Simulation summary

Q: What does DFT-PBEsol give for Lu3Ga2Al2N7 in R3m?
A: The volume per atom is 10.7 Å³/atom.

Q: What does DFT-HSE06 give for Ga2NSb in P3m1?
A: The volume per atom is 18.7 Å³/atom.

Task: estimate the BEEF-vdW result for CrRh4NiAl2 in P4/mmm.
Answer: volume per atom 13.6 Å³/atom

Q: What does r²SCAN+D3(BJ) give for HfZnGa in P63/mmc?
A: The volume per atom is 16.3 Å³/atom.

Task: estimate the DFT-HSE06 result for LiAgB2S4 in I-4.
Answer: volume per atom 15.4 Å³/atom

Q: What does PET-OMAD-S (machine-learned potential) give for Cs2NbI6 in Fm-3m (ε_biax = -1.2% in the (110) plane)?
A: The volume per atom is 39.5 Å³/atom.

Q: What does PET-OMat-S (machine-learned potential) give for Nb16CuPt in Cmmm (+2.4% biaxial strain in the (010) plane)?
A: The volume per atom is 18.1 Å³/atom.

Q: What does vdW-DF3-opt2 give for SbS in P-3m1 (ε_biax = -1% in the (0001) plane)?
A: The volume per atom is 25.2 Å³/atom.

Q: What does MACE-MPA-0 (machine-learned potential) give for CoNi6Ga in P4/mmm?
A: The volume per atom is 11.2 Å³/atom.

Q: What does DFT-r2SCAN give for LaRuZn in P-62m?
A: The volume per atom is 20.0 Å³/atom.

Q: What does BEEF-vdW give for Ti2Cu3Ru in Cmmm?
A: The volume per atom is 13.9 Å³/atom.

Q: What does DFT-PBEsol give for Al5GaN5As in P1 (ε_biax = +1.2% in the (001) plane)?
A: The volume per atom is 12.3 Å³/atom.

Q: What does DFT-PBEsol give for Al2Mo5 in R-3m?
A: The volume per atom is 15.2 Å³/atom.

Task: estimate the DFT-HSE06 result for ordered Sn0.2Si0.8 in I41/amd.
Answer: volume per atom 22.7 Å³/atom

Task: estimate the DFT-r2SCAN result for LaNi2In in Amm2.
Answer: volume per atom 19.1 Å³/atom

Q: What does SOGGA11 give for MnPtCoSn in F-43m?
A: The volume per atom is 15.8 Å³/atom.

Q: What does r²SCAN+D3(BJ) give for xenon in P63/mmc?
A: The volume per atom is 61.2 Å³/atom.

Task: estimate the DFT-PBEsol result for Yb2Eu2Bi2O in I4/mmm (ε_biax = +4.5% in the (001) plane).
Answer: volume per atom 27.4 Å³/atom

Q: What does r²SCAN+rVV10 give for Ta5WMn4 in P4/mmm (at 3 GPa)?
A: The volume per atom is 14.4 Å³/atom.

Task: estimate the DFT-r2SCAN result for In5Sn2 in C2/m ([100] axis strained uniaxially by +1.5%).
Answer: volume per atom 26.8 Å³/atom

Q: What does MACE-MPA-0 (machine-learned potential) give for Gd6CoTe2 in P-62m ([0001] axis strained uniaxially by -1%)?
A: The volume per atom is 27.0 Å³/atom.

Task: estimate the DFT-HSE06 result for Ag2AsOF5 in Imm2 (ε_biax = -2% in the (001) plane).
Answer: volume per atom 17.6 Å³/atom

Task: estimate the DFT-PBEsol result for Ni7Cu2 in P-31m (at 12 GPa).
Answer: volume per atom 10.1 Å³/atom

Q: What does DFT-PBEsol give for Rb2AgRhF6 in Fm-3m?
A: The volume per atom is 16.0 Å³/atom.

Q: What does SG4 give for CaCdSn in P63/mmc?
A: The volume per atom is 25.6 Å³/atom.

Q: What does DFT-r2SCAN give for YNb2Ru3 in P4/mmm?
A: The volume per atom is 17.3 Å³/atom.

Q: What does DFT-PBEsol give for KFeSe2 in C2/c (ε_biax = +0.75% in the (001) plane)?
A: The volume per atom is 26.0 Å³/atom.

Task: estimate the DFT-r2SCAN result for Hf5Si2N3 in R-3m.
Answer: volume per atom 14.1 Å³/atom

Task: estimate the SevenNet-0 (machine-learned potential) result for ZnAuSb in P63mc (remark: doubtful: it relaxed to a cell whose proportions differ from the given one's by over 8%).
Answer: volume per atom 22.1 Å³/atom

Q: What does rev-vdW-DF2 give for ordered NbPtSe2.5Te1.5 in P3m1?
A: The volume per atom is 23.5 Å³/atom.

Q: What does SevenNet-0 (machine-learned potential) give for Ni3In4Sn in P4mm (+0.75% uniaxial strain along [110])?
A: The volume per atom is 18.6 Å³/atom.

In the lab, CO2 (Pa-3) at ambient pressure shows a volume of 14.82 Å³/atom (150 K, diffraction).
Task: estimate the r²SCAN+rVV10 result for carbon dioxide in Pbcn (at 4.5 GPa).
Answer: volume per atom 11.0 Å³/atom